Task: estimate the HSE06@PBE result for monoclinic hafnium trisulfide (space group P2_1/m, No. 11).
Answer: theoretical Eg 2.01 eV
Experiment gives it an optical gap of 1.95 eV (ZrSe3 type, diffuse reflectance spectroscopy).

Task: estimate the PET-MAD-S 1.6+D3(BJ) (machine-learned potential) result for tetragonal bismuth oxyiodide.
Answer: average volume per atom 24.1 A^3/atom
In experiments on BiOI (P4/nmm), the volume is 24.16 Å³/atom (diffraction).

Task: estimate the PET-MAD-S 1.6 (machine-learned potential) result for the (110) surface of PbSn4Se5 (space group I4/mmm) (12.0 Å film).
Answer: γ_surf 0.13 J/m²

Task: estimate the r2SCAN result for zinc-blende GeSi.
Answer: GH 63.86 GPa, E_VRH 153.0 GPa, elastic stiffness constant C11 148.8 GPa, elastic stiffness constant C12 52.04 GPa, elastic stiffness constant C44 76.88 GPa and Voigt-Reuss-Hill Poisson ratio ν_VRH 0.198

Q: What does LDA give for Nb2S5 (space group Pmmn)?
A: The E_form is -0.76 eV atom⁻¹.

Q: What does PBE give for a (110)-oriented surface of orthorhombic CuSn4 (space group Ccce, No. 68) (d_slab = 8.5 Å) (remark: doubtful)?
A: The density of states within about 0.2 eV of the Fermi energy is 0.431 states/eV per atom.

Q: What does PET-OMat-S+D3(BJ) (machine-learned potential) give for a neutral P vacancy in zinc-blende GaP (space group F-43m) (32-atom cell, P-rich)?
A: The defect formation energy is 3.27 eV.

Q: What does PBEsol give for the (0001) surface of Mn3Ge (space group P63/mmc) (4.1 Å film)?
A: The average nearest-neighbor distance is 2.354 angstrom, the film thickness t from the outermost nuclear positions is 2.545 angstrom and the minimum distance between any two atoms is 2.282 angstrom.